Cs2Sn2O3 [I213] by DFT-PBE → calculated band-gap energy 1.50 eV
Au2P5 [C2/m] by DFT-HSE06 → calculated band-gap energy 0.59 eV
BaCaPb [Pnma] by HSE06 with spin-orbit coupling → calculated band-gap energy 0.36 eV
Sr2SiS4 [P21/m] by r2SCANh → calculated band-gap energy 4.02 eV [observed: optical gap 4.35 eV (roughly, the onset of absorption, at an unstated temperature, by diffuse reflectance, on a powder)]
Na2Yb2Bi2F [I4/mmm] by DFT-HSE06 → calculated band-gap energy 0.00 eV
stannite-type CuZn2GaS4 by DFT-HSE06 → calculated band-gap energy 2.69 eV
LiBe2AlS4 [Pmn21] by DD-r2SCANH → calculated band-gap energy 5.78 eV
Tl2PtF6 [P-3m1] by DFT-HSE06 → calculated band-gap energy 4.05 eV
Lu2ScTl3 [P4/mmm] by DFT-r2SCAN → calculated band-gap energy 0.00 eV
CsCu2AuSe2 [C2/m] by DFT-PBE → calculated band-gap energy 1.61 eV
TlCuS [P4/nmm] by DFT-HSE06 → calculated band-gap energy 0.66 eV
Cs4IBr3 [Pm-3m] by DFT-HSE06 → calculated band-gap energy 5.19 eV
Cu3MnFeS4 [I-42m] by DFT-r2SCAN → calculated band-gap energy 0.32 eV
CrZrOF5 [P1] by r2SCAN+U → calculated band-gap energy 3.07 eV
Na3ScO2(N3)2 [C2/m] by DFT-HSE06 → calculated band-gap energy 4.83 eV
PuPt3 [Pm-3m] by DFT-r2SCAN → calculated band-gap energy 0.00 eV [observed: band gap 0 eV (AuCu3 type, metallic, no gap)]
Ca2TiO4 [P21/c] by r2SCANh → calculated band-gap energy 5.72 eV
MgV2O4 [I41/amd] by DFT-r2SCAN → calculated band-gap energy 0.34 eV
Tl2NbOF5 [I4mm] by HSE06 with spin-orbit coupling → calculated band-gap energy 4.76 eV
NiBrCl2 [P-1] by DFT-HSE06 → calculated band-gap energy 2.15 eV
CaFe3O6 [C2/c] by DFT-r2SCAN → calculated band-gap energy 0.54 eV
Mn2C [P-3m1] by DFT-r2SCAN → calculated band-gap energy 0.00 eV
BaCo2O4 [I-4] by r2SCAN+U → calculated band-gap energy 1.18 eV
NaCu3S2 [C2/m] by DFT-HSE06 → calculated band-gap energy 1.36 eV
Na2LiBN2 [P42/mnm] by DFT-PBE → calculated band-gap energy 1.19 eV
NpIr2Ge2 [P4/nmm] by DFT-r2SCAN → calculated band-gap energy 0.00 eV
Cs2MgSiSe4 [I-42m] by DFT-HSE06 → calculated band-gap energy 3.77 eV
KBa [Cmcm] by DFT-PBE → calculated band-gap energy 0.00 eV
Cs2AgTaS4 [F222] by r2SCAN+rVV10 → calculated band-gap energy 2.72 eV
Sr2NiNbO6 [I4/m] by DFT-r2SCAN → calculated band-gap energy 0.00 eV
LiLuSi2N4 [P21] by DFT-r2SCAN → calculated band-gap energy 3.44 eV
RhAl2 [Fm-3m] by DFT-r2SCAN → calculated band-gap energy 0.00 eV